KNa2P3O9 (space group P-1)
functional: r2SCAN meta-GGA
cell volume per atom: 13.3 Å³ per atom
experiment: volume 13.45 Å³/atom (diffraction)

Na3AuSe2 (space group R-3c)
functional: r²SCAN+rVV10
bulk modulus B_0: 28 GPa

MgAgSb (space group I-4c2)
functional: r²SCAN+rVV10
calculated E_g^dir: 0.67 eV

BaPd5Sn3 (space group Cmcm), (010) facet
functional: PET-MAD
ΔE_ads of undissociated H2O (relaxed and computed with an ML potential): -0.66 eV